DFT results

* gamma-GeSi₂N₄: GFN1-xTB (tight binding) average volume per atom 9 Å³/atom
* Ti₂CrSiC₄ (#156): PBEsol average volume per atom 12 Å³/atom
* Zr₂As₂TeSe (#44): MS-B86bl average volume per atom 22 Å³/atom
* ZnHg3Te4 (R3m): MACE-MPA-0 (machine-learned potential) average volume per atom 35 Å³/atom
* MgCaSeS (#38), -1.2% [010] uniaxial strain: rSCAN average volume per atom 24 Å³/atom
* wurtz-stannite CdCu₂SiS₄, +1.5% [010] uniaxial strain: r2SCAN average volume per atom 19 Å³/atom; vs measured: unstrained CdCu2SiS4 (Pmn21): volume 19.24 Å³/atom (diffraction)
* YCo4Sn (Cmmm): PET-OMat-S (machine-learned potential) average volume per atom 15 Å³/atom
* niobium oxyphosphate (#129), +0.8% (100) biaxial strain: r2SCAN average volume per atom 12 Å³/atom; vs measured: unstrained NbPO5 (P4/n): volume 11.97 Å³/atom (diffraction)
* PbTe₃ (#123): PET-OMAD-S (machine-learned potential) average volume per atom 32 Å³/atom
* TaAu₃SSe₃ (#160): MACE-MPA-0+D3(BJ) (machine-learned potential) average volume per atom 26 Å³/atom
* Hf4PbGeAs6 (I-42m): LAK average volume per atom 20 Å³/atom
* RbPtO6Cl (P312), +0.5% uniaxial strain along [0001]: r2SCAN average volume per atom 15 Å³/atom
* ZnNiPdCa₂ (#44), -1.5% (001) biaxial strain: r2SCAN+rVV10 average volume per atom 19 Å³/atom
* PbZn₂SiSbP₃ (#1): PBEsol average volume per atom 23 Å³/atom
* AlIn₂Sc₂N₅ (#160): MACE-MPA-0 (machine-learned potential) average volume per atom 11 Å³/atom
* AuAgS₂ (#12): LDA average volume per atom 19 Å³/atom